Computed values

With HSE06+D3(BJ), we obtain for InBi in P4/nmm, No. 129 a calculated VBM–CBM gap of 0.0 eV.
With MS0, we obtain for Mg₂Pb₂SnS₅ in R3m, No. 160 (under uniaxial strain of +2.4% in the [0001] direction) a calculated VBM–CBM gap of 0.4 eV.
Calculations on Hf₂PtAl₃ in Cmmm, No. 65 with HSE yield a calculated VBM–CBM gap of 0.0 eV.
With DD-RSH-CAM, we obtain for In3TaS4 in I-43m a calculated VBM–CBM gap of 2.7 eV.
With r2SCAN+rVV10, we obtain for B₃As₂Sb in Imm2, No. 44 (biaxially strained by -1.2% in the (010) plane) a calculated VBM–CBM gap of 0.8 eV.
Calculations on ordered Hg₀.₂₅Zn₀.₇₅Se₀.₂₅Te₀.₇₅ in R3m, No. 160 (pressurized to 1 GPa) with GW (G0W0@r2SCAN) yield a calculated VBM–CBM gap of 0.8 eV.
Calculations on CaO2 in C2/c with DD-RSH-CAM yield a calculated VBM–CBM gap of 7.7 eV.
With evGW0@r2SCAN, we obtain for Rb₂LiSb in F-43m, No. 216 a calculated VBM–CBM gap of 2.0 eV.
With mBEEF, we obtain for MnRhSb in F-43m, No. 216 a calculated VBM–CBM gap of 0.0 eV.
With HSE, we obtain for Y₂AgCu₃ in P4mm, No. 99 a calculated VBM–CBM gap of 0.0 eV.
With OFR2, we obtain for Rh₃In₄ in Cmmm, No. 65 a calculated VBM–CBM gap of 0.0 eV.
Calculations on Ba₂AsI in R-3m, No. 166 with N12-SX yield a calculated VBM–CBM gap of 1.9 eV.
Calculations on Nb2RuNiSn2 in I-42d with TPSSh yield a calculated VBM–CBM gap of 0.6 eV.
Calculations on ordered Ga₀.₆₂₅Al₀.₃₇₅Sb₀.₅As₀.₅ in Amm2, No. 38 (under uniaxial strain of -1.5% in the [100] direction) with GGA-PBEsol (remark: doubtful: the gap is so narrow that the bands may be crossed or inverted) yield a calculated VBM–CBM gap of 0.1 eV.
Calculations on Ca₂Au in Cmce, No. 64 (+1% axial strain along [100] at fixed cross-section) with HSE yield a calculated VBM–CBM gap of 0.0 eV.
With HSE, we obtain for MgBe2ZnS4 in P-42m a calculated VBM–CBM gap of 4.2 eV.
Calculations on Na₂AcYS₄ in P2/m, No. 10 (pressurized to 3 GPa) with M06-SX yield a calculated VBM–CBM gap of 3.5 eV.
Calculations on Zn₃Ge in Pm-3m, No. 221 with HSE yield a calculated VBM–CBM gap of 0.0 eV.
Calculations on CrMo2Os6Si3 in Immm (on the lattice of CrMo2Fe6Si3) with HSE yield a calculated VBM–CBM gap of 0.0 eV.
Calculations on PdAuAgIn in I-4m2, No. 119 with TM yield a calculated VBM–CBM gap of 0.0 eV.
In experiments on Cs2HfCl6 (Fm-3m), the optical gap is 5.6 eV (powder, photoluminescence excitation maximum of the intrinsic 375 nm emission). With AM05, we obtain for Cs2HfCl6 in Fm-3m a calculated VBM–CBM gap of 4.1 eV.
Calculations on Ga₂BP₃ in Imm2, No. 44 (lattice fixed to that of Al₂BP₃) with HSE yield a calculated VBM–CBM gap of 1.5 eV.
Calculations on Y₃ZnAl₂ in P4/mmm, No. 123 (lattice fixed to that of Sc₃ZnAl₂) with GGA-PBEsol yield a calculated VBM–CBM gap of 0.0 eV.
Calculations on InTaO₄ in Cmmm, No. 65 (under +4.5% shear between [010] and [100]) with HSE yield a calculated VBM–CBM gap of 4.2 eV.